Computed values

We ran GGA-PBEsol on the neutral Mo(Co) defect in ordered Mo₀.₅W₀.₅Co₂ (F-43m) (simulation box of 24 atoms) and found that its avg. 1NN radial relaxation around the defect (+ outward, − inward) is 0.026 Å and its maximum host-atom displacement Δr_max is 0.099 Å.
When rutile tungsten(IV) oxide is calculated with DFT-LDA, the volume is 10.8 A^3/atom. In experiments on WO2 (P21/c), the volume is 11.09 Å³/atom (diffraction).
When ordered WGe₀.₅Si₁.₅ (Amm2) is calculated with PET-OMAD-S (machine-learned potential), the volume is 13.8 A^3/atom.
We ran GGA-PBE on a neutral H interstitial in SrPt2 (Fd-3m) (24-atom cell) and found that its mean density of states in a window of roughly ±0.4 eV centred on EF is 0.548 states/eV per atom.
When Al₃InN₂As₂ (P3m1) is calculated with MACE-MPA-0 (machine-learned potential), the E_f is -0.46 eV per atom.
When the (11-20) surface of WC-type NbN (P-6m2) (8.9 Å film) is calculated with DFT-LDA, the workfunction is 4.35 eV. In the lab, NbN (phase not stated) shows a work function of 3.92 eV.
When ordered Ga₀.₅Al₀.₅N (P3m1) is calculated with r²SCAN, the volume is 10.9 A^3/atom.
When Si substituting for As (site 1 of 5) in Ga2Al4PAs5 (Cm) (1 in 15) is calculated with PET-MAD-S 1.6 (machine-learned potential), the substitution energy E_sub is 1.98 eV.
We ran r²SCAN on the (111) α-elemental chromium surface (4.1 Å slab) and found that its workfunction is 3.96 eV. Experiment gives Cr (Im-3m) a work function of 4.5 eV.
When the (11-20) surface of ZnZrO3 (R3c) (10.6 Å film) is calculated with MACE-MPA-0+D3(BJ) (machine-learned potential), the surface formation energy is 1.45 J/m2.
When a neutral N vacancy (next to 3 Mo and 3 Nb) in Nb2MoN3 (P-6m2) (24-atom cell, from the pure elements) is calculated with GGA-PBEsol, the E_f is 2.71 eV.
We ran GGA-PBE on the (001) Ru₂Sb₂TeS surface (P2₁) (18.0 Å slab) and found that its surface formation energy is 1.41 J/m2.
When a neutral Si-on-Ti antisite in Ti2SiGe (C2/m) (28-atom cell) is calculated with DFT-LDA, the mean density of states in a window of roughly ±0.4 eV centred on EF is 0.623 states/eV per atom.
We ran PET-OMat-S (machine-learned potential) on the (010) BaNCSCl surface (P2₁/m) (9.1 Å slab) and found that its surface formation energy is 0.23 J/m2.
We ran GGA-PBEsol on half-Heusler titanium nickel stannide and found that its a is 5.869 Å, its crystal density is 7.403 g cm⁻³, its mean nearest-neighbor separation is 2.541 Å and its smallest interatomic separation is 2.541 Å. When it is measured, a = 5.927 Å (MgAgAs type (half-Heusler)) and the density is 7.14 g/cm³ (AgAsMg type, powder, X-ray density).
We ran HSE06@PBE on GaAl₂Sb₃ (Imm2) and found that its computed smallest direct gap is 1.532 eV.
We ran HSE on the (100) rutile titanium(IV) oxide surface (P4₂/mnm) (9.2 Å slab) and found that its EA is 4.80 eV. As measured, TiO2 (rutile, P42/mnm) has an electron affinity of 4 eV.
We ran HSE06@PBE on the (001) KNa₂SbS₄ surface (I-42m) (7.8 Å slab) and found that its EA is 3.48 eV.
We ran GGA-PBEsol on the (10-10) surface of AuCuSb2 (P-3m1) (7.4 Å film) and found that its surface formation energy is 0.46 J/m2.
We ran HSE06@PBE on a 2D sheet of HfSSe (P3m1) (2-layer-thick film) and found that its ionization potential is 6.17 eV.
When a (110) film of CoAgAl2 (about 8 Å thick (on the ordered crystal's own axes), with Sn for the outermost Al) is calculated with GGA-PBEsol, the workfunction is 4.24 eV.
When the (110) surface of Ba2PtH6 (Cmce) (5.4 Å film) is calculated with HSE, the computed smallest direct gap is 2.940 eV.
When A15 Nb3Ga (Pm-3n) is calculated with LDA (VWN), the mean density of states in a window of roughly ±0.4 eV centred on EF is 1.304 states/eV per atom.
We ran GGA-PBEsol on the neutral V(O) defect (next to 1 Si and 2 Sn) in ordered Sn₀.₅Si₀.₅O₂ (Cmmm) (in-plane biaxial strain of +1.5%, (001)-oriented ({001} in the tetragonal setting), supercell size 24 atoms, elemental reference states) and found that its E_f is 3.67 eV.
We ran HSE on a sheet of Hf4PtS8TeSe and found that its ionization potential is 5.48 eV.
When Pt₂Bi₃P (P2₁) is calculated with GGA-PBEsol, the average distance from P to its 4 nearest neighbors is 2.517 Å and the average distance from Bi to its 4 nearest neighbors is 2.813 Å.
We ran HSE on a 2D sheet of 2H-stannic sulfide (2-layer-thick film) and found that its ionization potential is 7.32 eV. As measured, SnS2 (P-3m1) has an ionisation energy of 6.54 eV.
We ran HSE06@PBE on the (11-20) ordered CdS₀.₅Se₀.₅ surface (P3m1) (4.3 Å slab) and found that its EA is 3.60 eV.
We ran r²SCAN on K₂PdAs₂ (Cmcm) and found that its Voigt–Reuss–Hill shear modulus is 12.47 GPa, its isotropic Young's modulus in the Voigt–Reuss–Hill (VRH) scheme is 31.76 GPa, its VRH Poisson's ratio is 0.273, its longitudinal sound velocity vl (polycrystalline) is 3.190 km/s, its shear sound speed (polycrystalline) is 1.781 km/s and its elastic Debye temperature θD is 193.8 K.
When NiClI (R3m) is calculated with LDA+U, the net magnetic moment μ is 0.67 μB/atom.
When the (11-20) ordered In₀.₅Ga₀.₅Sb surface (P3m1) (4.5 Å slab) is calculated with GGA-PBE, the mean nearest-neighbor separation is 2.688 Å, the film thickness (nucleus to nucleus) is 3.055 Å and the smallest interatomic separation is 2.643 Å.
We ran GGA-PBEsol on the (010) WMoGeSi₃ surface (Amm2) (6.8 Å slab) and found that its workfunction is 4.37 eV.